Calculated properties

1. half-Heusler ScNiSb [F-43m], +1% biaxial strain in (111), no Poisson relaxation: HSE06 calculated bandgap 0.36 eV; vs experiment: unstrained ScNiSb (F-43m): band gap 0.38 eV (Arrhenius fit of resistivity)
2. Zr2RuSi [P63/mmc]: LDA calculated bandgap 0.00 eV
3. B2 YAg: LDA (VWN) calculated bandgap 0.00 eV; vs experiment: band gap 0 eV (B2 (CsCl type), a metal, no gap)
4. cubic Pt6ZnSn intermetallic [Fm-3m]: LDA calculated bandgap 0.00 eV